First-principles data

According to transition-state theory on r2SCAN+rVV10, the reaction P-O + H2O → P-OH + H-O of one molecule with one P-O bond in B- and P-doped silica glass with B:P:Si = 3:2:14 (simulated as Si28B6P4O75) (at one 1.58 Å bond picked for a low product, with the attacked P bonded to 4 O, and the leaving O to 1 P and 1 Si at an angle of 122° to the bond) (remark: not checked against measurements; the glass is a bond-switching model; other bonds change too; may be several orders of magnitude too high; no tunnelling or back reaction) has a common logarithm of the rate constant in s⁻¹ at T = 25 °C, given a molecule neighboring the bond of -17.8 and a decadic logarithm of the rate in s⁻¹, normalised per bond, with the dissolved molecules in equilibrium with 1 bar of gas at 25 °C of -17.8.
According to HSE06, intralayer Ni interstitial in free-standing monolayer 2H-MoTe2 (remark: such sites, shapes and spins missed their lab check) has a total magnetic moment (spin only) in charge state +1 of 1 μ_B, a shortest Ni–Mo bond length, charge state +1 of 2.38 Å, a Bader charge on Ni (q = +1) of -0.23 e, a total magnetic moment (spin only) in charge state 0 of 0.0 μ_B, a shortest Ni–Mo bond length, charge state 0 of 2.37 Å and a Bader charge on Ni (q = 0) of -0.27 e.
According to r²SCAN, interstitial O in amorphous In-Ga oxide (In:Ga = 1:2) (at a site where it rests at charge 0 as a peroxide ion, with O bonded to Ga at 1.95 Å, In at 2.31 Å, In at 2.54 Å, and O bonded to In at 2.19 Å, In at 2.22 Å, In at 2.49 Å) (remark: a learned potential made the glass; not checked against measurements, and a related check on crystals missed; a single hole may be bound too weakly; one site in one model) has an effective U parameter (correlation energy) of 0.64 eV.
According to PBE0-D3(BJ)//ωB97X-D3(BJ), the gas-phase ion-pair formation e⁻ + Co(SiCl3)(CO)4 → Co(CO)4⁺ + SiCl3⁻ + e⁻ (remark: not checked against measurements; the double hybrid and the other functionals disagree; a ground state's spin is unsure) has an E_th (thermochemical, 0 K) of 7.07 eV.
At the r²SCAN level, an added magnesium atom in densified amorphous SiO2 (charge +1, mean over cells' lowest sites) (remark: this method missed its lab check; the glass is a bond-switching model; charge or spin leaves the guest in some cells) shows a minimum interatomic distance to Mg of 1.89 Å.
At the RPBE on r2SCAN geometries level, Y diffusion by exchange with a vacancy in NiSi [Pnma, #62] (on Ni's site, paired with a vacancy of Ni, axes b < a < c, rich limits set by the pure elements or spontaneous vacancies, ignoring other compounds) (remark: the same calculation in r2SCAN missed its lab check; diffusion in real samples may be far faster) shows a diffusion activation energy at the equilibrium vacancy concentration under Ni-rich conditions of 2.40 eV and a diffusion activation energy at the equilibrium vacancy concentration under Si-rich conditions of 1.48 eV.
At the r2SCAN+rVV10 level, the 180° wall between polar domains on the (10-10) plane of wurtzite Al0.833Sc0.083Ga0.083N (the zigzag inversion boundary IDB*, one random arrangement of 216 sites) shows a unit-cell edge a of a single domain of 3.145 Å and a c_single-domain of 5.015 Å.
According to PBE0-D3(BJ)//ωB97X-D3(BJ), the gas-phase dissociative ionization e⁻ + (COF)2 → OCFCO⁺ + F + 2 e⁻ (parent molecule: oxalyl fluoride) has an E_th (thermochemical, 0 K) of 13.81 eV.
According to r2SCAN molecular dynamics, the Si primary knock-on atom (PKA) in Si [Fd-3m, #227] (bonded to 4 Si, 144-atom cell at 0 K, kicked about 3° off [211], 22° from pointing at a bonded neighbour, on a line that passes 0.9 Å from the Si atom 2.2 Å ahead, one trajectory after a recoil of 15.7 eV) has a PKA kinetic energy at t = 3.27 fs of 14.73 eV, a PKA kinetic energy at t = 5.54 fs of 12.65 eV, a PKA kinetic energy at t = 8.03 fs of 9.17 eV, a PKA kinetic energy at t = 11.06 fs of 5.28 eV, a PKA kinetic energy at t = 16.67 fs of 3.35 eV and a PKA kinetic energy at t = 24.75 fs of 2.24 eV.
At the PBEsol ΔSCF on r2SCAN+rVV10 geometries level, a C atom (bonded to H and 2 C, and to Ru of the surface; C-C 1.42 to 1.46 Å, C-surface Ru 2.36 Å) of intact adsorbed thiophene on Ru(0001), with a quarter layer of O in hcp hollows (2×2) (coverage 0.99 per nm²) (remark: not checked against measurements; partly dissociated, with a bond stretched by over 18%; a bond of the surface opens) shows a core-level C 1s binding-energy shift (relative to C bonded to H and 2 C in gaseous thiophene, after adding the adsorbate-free surface's work function) of -0.67 eV.
According to HSE06, an interstitial Li atom in hexagonal La2O3 (remark: a lower state may be missing; the carriers may be the host's own; a further charge may be stable; this method missed its lab check) has a maximum stable charge state, q_max of 1 e and a minimum stable charge state of 0.00 e.
At the BEEF-vdW on rescaled rev-vdW-DF2 geometries level, substitutional I at the Mo site 4.6 Å below the Mo/Si-terminated (110) surface of tetragonal MoSi2 (remark: the same calculation in rev-vdW-DF2 missed its lab check on pure metals) shows an energy to replace one molybdenum atom with iodine, referred to gaseous HI less half a molecule of H2 and to solid molybdenum of 8.28 eV.
Experimentally, NbC (Fm-3m) has an electron–phonon coupling constant of 0.6 (rock salt, powder, by McMillan's formula, specific heat and Tc with McMillan formula). According to r²SCAN, rock salt NbC (remark: not checked against measurements) has a λ_e-ph of 1.05, a transport lambda from the Eliashberg transport spectral function, 2∫α²_trF(ω)/ω dω of 1.44 and a logarithmic mean phonon energy, ω_log of 23.8 meV.
At the r²SCAN level, an In atom (neighbours O at 2.07, 2.07, 2.11, 2.16 and 2.23 Å; nearest metal In at 3.21 Å; 4.39 Å from the defect) at an O vacancy holding one H (charge 0; as H on metal; the missing O was bonded to 3 In and 1 Ga; nearest metals Ga at 1.6 Å, In at 2.3 Å, In at 2.5 Å, In at 3.6 Å and Ga at 3.8 Å) in amorphous In-Ga-Zn oxide (In:Ga:Zn = 3:1:1) (remark: not checked against measurements; a learned potential made the glass; it may ionize in a larger cell; this method's Ga and In couplings were 30 to 70% too small in two measured radicals; the isotropic part lacks core polarization; this form is never the stable one in HSE06) shows an isotropic ¹¹⁵In HFCC of 156 MHz, a principal value of A(¹¹⁵In) with the smallest magnitude of 153 MHz, a principal value of A(¹¹⁵In) with the second-largest magnitude of 154 MHz and a largest-magnitude principal value of the ¹¹⁵In hyperfine tensor of 159 MHz.
According to r2SCAN-D4//ωB97X-D3(BJ), gaseous MoO2 (remark: the singlet is spin-contaminated, so the true gap may be twice this) has a singlet–triplet gap (E_S − E_T) of 21.7 kJ mol⁻¹.
According to r2SCAN-D4/SMD//B3LYP-D4 with no outer waters, the aqueous half-reaction [SnF(OH)5]²⁻ + 2 H⁺ + 2 e⁻ ⇌ [SnF(OH)3]²⁻ + 2 H2O (remark: the same calculation in ωB97M-V/SMD missed its lab check; the method's mean absolute error on like measurements is 0.26 V) has a standard half-cell reduction potential versus SHE of -0.21 V.
According to r²SCAN, an O atom (bonded to 1 In and 3 Zn; 3.71 Å from the defect) at an O vacancy holding one H (charge -1; as H on metal; the missing O was bonded to 1 In, 1 Ga and 2 Zn; nearest metals Zn at 2.0 Å, Ga at 2.0 Å, In at 2.1 Å, Zn at 2.3 Å and Zn at 3.4 Å) in a-InGaZnO (In:Ga:Zn = 1:1:2) (remark: not checked against measurements; a learned potential made the glass; it may ionize in a larger cell; metals trap two of the electrons, and in HSE06 such forms are almost never as stable as charge +1; without the cell's charged background, about 0.2 eV higher per unit of positive charge; with the core hole its sign may differ) has an initial-state oxygen 1s core-electron binding energy minus its mean value in the film without defects of -0.65 eV and a ΔE_B(O 1s, initial state) with respect to the same site in the defect-free cell of -0.36 eV.
According to r²SCAN, O interstitial in amorphous In-Ga-O (In:Ga = 2:1) (at a site where it rests at charge 0 as a peroxide ion, with O bonded to Ga at 2.07 Å, In at 2.31 Å, In at 2.55 Å, and O bonded to In at 2.14 Å, In at 2.19 Å) (remark: a learned potential made the glass; not checked against measurements, and a related check on crystals missed; a single hole may be bound too weakly; one site in one model) has an effective U parameter (correlation energy) of -0.68 eV.
At the transition-state theory on optB88-vdW//r2SCAN+rVV10 (no better than guessing on published processes) level, the initial uptake of HfCl4 after the inhibitor trimethoxy(phenyl)silane (100 Pa; a layer with a one-molecule gap in each cell wherever it stays) on pristine Cu(111) compared to a-SiO2 with a surface OH density of 4.1 per nm² (precursor at 10 Pa) (remark: r2SCAN+rVV10 missed its lab check on sticking probabilities; first steps on ideal surfaces, not a film's selectivity; one patch of a glass that a learned potential made; the limits are for a further step that takes 1 s or no time; the slab has a lower form; this approach missed its lab check on selectivity) shows a minimum log10 ratio of the uptake rate on Cu(111) to that on SiO2 at 150 °C of -8.1, a minimum log10 ratio of the uptake rate on Cu(111) to that on SiO2 at 250 °C of -9.6, a minimum log10 ratio of the uptake rate on Cu(111) to that on SiO2 at 350 °C of -10.6, an upper limit of the log10 uptake-rate ratio Cu(111)/SiO2 at 150 °C of 0.0, an upper limit of the log10 uptake-rate ratio Cu(111)/SiO2 at 250 °C of 0.0 and an upper limit of the log10 uptake-rate ratio Cu(111)/SiO2 at 350 °C of 0.0.
According to HSE06, near-interfacial V_O defect with one H atom added, a-HfO2 on a-InGaZnO4 (1.1 Å into the amorphous HfO2 from interface 1) (remark: one site in one model; one charge is only metastable; the passivant doesn't stay bonded at the defect; a nearby site is lower; a lower state of another sort isn't counted; includes a wider rearrangement of the stack; this method missed its lab check) has a +3/+1 CTL referenced to the VBM of amorphous InGaZnO4 of 3.53 eV.
According to detailed balance with unit sticking on r2SCAN+rVV10//rev-vdW-DF2, Al(CH3)F2 adspecies on the Al termination of Al3Ta(110) (remark: the same calculation in rev-vdW-DF2 missed its lab check on binding energies) has a log10(k_d/s⁻¹) for desorption at 200 °C of -7.3, a log10(k_d/s⁻¹) for desorption at 300 °C of -3.1 and a log10(k_d/s⁻¹) for desorption at 400 °C of -0.1.
According to HSE06 on r2SCAN geometries, an O atom (bonded to 1 In, 1 Ga and 1 Zn; 3.72 Å from the defect) at an O vacancy (charge 0; the missing O was bonded to 1 In, 1 Ga and 2 Zn; nearest metals Ga at 1.5 Å, Zn at 1.8 Å, In at 2.3 Å, Zn at 2.6 Å and Ga at 3.4 Å) in amorphous InGaZnO4 generated with a cooling rate of 270 K/ps (remark: such values missed their lab check; a learned potential made the glass; the structure isn't a minimum in HSE06; includes a lasting rearrangement of the glass) has a ¹⁷O quadrupolar coupling constant C_Q of 5.02 MHz.
According to r2SCAN+rVV10, the reaction O-AlMe2* + N2O → O-AlMe(OMe)* + N2 (oxidant's insertion; following O-H* + AlMe3 → O-AlMe2* + CH4; the grafted Al is bonded to one O and one OH of the surface) on α-cristobalite SiO2(101) with 4.9 single silanols per nm² (1.63 nm² cell) (remark: not checked against measurements) has an adsorption energy before reaction (negative if bound) of -0.32 eV, an energy of reaction between isolated reactants and isolated products of -3.54 eV, an E_rxn with the gaseous product still adsorbed, relative to the separated reactants of -3.68 eV and a desorption energy of the gaseous product of 0.14 eV.
According to transition-state theory with Eckart tunneling on PW6B95-D3(BJ)//ωB97X-D3(BJ), the O-atom transfer Pt(CH3)2(g) + N2O(g) → PtO(CH3)2(g) + N2(g) (remark: the same calculation in ωB97M-V missed its lab check on rates) has a common logarithm of the high-pressure limiting rate coefficient in cm³ molecule⁻¹ s⁻¹ at 100 °C of -27.9, a common logarithm of the high-pressure limiting rate coefficient in cm³ molecule⁻¹ s⁻¹ at 200 °C of -24.7, a common logarithm of the high-pressure limiting rate coefficient in cm³ molecule⁻¹ s⁻¹ at 300 °C of -22.5 and a common logarithm of the high-pressure limiting rate coefficient in cm³ molecule⁻¹ s⁻¹ at 400 °C of -21.0.